Crystal	Symmetry	Case	Theory	V/N [Å3/atom]	experimental value
Ga₅InPAs₅	Cm, #8	(010) plane strained biaxially by +3%	GFN1-xTB (tight binding)	24.9	-
beta-MoSi2	P6222	-	PBEsol	13.2	MoSi2 (I4/mmm): volume 13.42 Å³/atom (diffraction)